When Cu2NiSn (Fm-3m) is measured, a = 5.984 Å (D0_3). Heusler Cu$_{2}$NiSn was studied in optB88-vdW, where its lattice constant a equals 6.077 Å.
In the lab, Ti (P63/mmc) shows a = 2.95, c = 4.686 Å. Within RPBE, alpha-Ti is found to have a lattice constant a of 2.967 Å and a lattice constant c of 4.696 Å.
melilite-type Ca$_{2}$ZnSi$_{2}$O$_{7}$ was studied in HSE06, where its formation energy equals -2.86 eV per atom.
As measured, GdAlO3 (Pnma) has a static permittivity of 18.4 (ceramic, at 10 GHz). GdAlO3 perovskite in Pnma was studied in r²SCAN+D3, with HSE06's ε∞, where its static dielectric constant equals 18.7.
ZrGeTe$_{4}$ in Cmc2$_{1}$ was studied in r2SCAN, where its cohesive energy equals 3.71 eV per atom.
When HgIn2Se4 (I-4) is measured, the volume is 28.00 Å³/atom (diffraction). Within B3LYP, HgIn2Se4 in I-4 is found to have a volume of 31.7 Å³ per atom.
As measured, AgI (P63mc) has a volume of 34.03 Å³/atom (diffraction). Within optB88-vdW, beta-AgI in P6$_{3}$mc is found to have a volume of 35.6 Å³ per atom.
As measured, Fe3Si (Fm-3m) has an ordered moment of 1.2 μB (for Fe). Within vdW-DF2, D03 Fe$_{3}$Si is found to have a spin moment of Fe of 2.52 μB.
In experiments on GaS (P63/mmc), the volume is 21.57 Å³/atom (diffraction). Within r²SCAN+D3, beta-GaS is found to have a volume of 21.6 Å³ per atom.
In the lab, TiNi3 (P63/mmc) shows a = 5.109, c = 8.319 Å (D0_24, 74.77 at.% Ni). Within vdW-DF3-opt2, eta-TiNi3 in P63/mmc is found to have a lattice constant a of 5.066 Å and a lattice constant c of 8.264 Å.
As measured, ScNi2 (Fd-3m) has a volume of 13.72 Å³/atom (diffraction). Within revPBE+D3, C15 ScNi$_{2}$ is found to have a volume of 13.0 Å³ per atom.
In the lab, SmCrO3 (Pm-3m) shows a volume of 11.50 Å³/atom (diffraction). SmCrO3 in Pnma was studied in PBE+D3, where its volume equals 11.3 Å³ per atom.
Within r²SCAN+rVV10, zircon-type EuVO$_{4}$ is found to have a spin moment of Eu of 5.92 μB.
Within r²SCANh, Ag$_{2}$MoI$_{4}$O$_{14}$ in C2/c (r2SCAN-optimized structure) is found to have a calculated least direct gap of 3.03 eV.
Within r²SCAN+rVV10, HfAu3 in Pmmn is found to have a lattice constant a of 4.802 Å, a lattice constant b of 6.020 Å and a lattice constant c of 4.900 Å.
Experimentally, FeF2 (P42/mnm) has a bulk modulus of 100 GPa (rutile, single crystal, 298 K, isothermal, K' fixed at 4.65, X-ray diffraction compression). Within vdW-DF-cx, rutile FeF$_{2}$ in P4$_{2}$/mnm is found to have a bulk modulus of 103 GPa.